At the r²SCAN level, Ti3Nb2VN6 in Amm2 (-1.5% biaxial strain in the (001) plane) shows an a-axis length of 5.200 angstrom, a b-axis lattice constant of 2.879 angstrom, a unit-cell parameter c of 15.30 angstrom, a density ρ of 6.730 g/cm3, a mean nearest-neighbour distance of 2.107 angstrom and a shortest V–neighbor distance in the first coordination shell of 2.081 angstrom.
At the GGA-PBEsol level, Li2GeO3 in Cmc21 shows an a-axis length of 9.612 angstrom, a b-axis lattice constant of 5.464 angstrom, a unit-cell parameter c of 4.855 angstrom, a density ρ of 3.504 g/cm3, a mean nearest-neighbour distance of 1.809 angstrom and a shortest Li–neighbor distance in the first coordination shell of 1.929 angstrom. Experiment gives Li2GeO3 (Cmc21) a = 9.634, b = 5.481, c = 4.843 Å (diffraction, on the paper's own axes) and a density of 3.5 g/cm³ (single crystal, 293 K, ultrasonic velocity).
According to GGA-PBE, Ni3CrGe2 in Pnma, #62 has an a-axis length of 6.084 angstrom, a b-axis lattice constant of 3.618 angstrom and a unit-cell parameter c of 13.89 angstrom.
At the GGA-PBEsol level, BaSrSi4 in P2/m (-0.75% biaxial strain in the (010) plane) shows an a-axis length of 5.091 angstrom, a b-axis lattice constant of 4.025 angstrom, a unit-cell parameter c of 6.893 angstrom, a density ρ of 3.965 g/cm3, a mean nearest-neighbour distance of 2.651 angstrom and a shortest Ba–neighbor distance in the first coordination shell of 3.170 angstrom.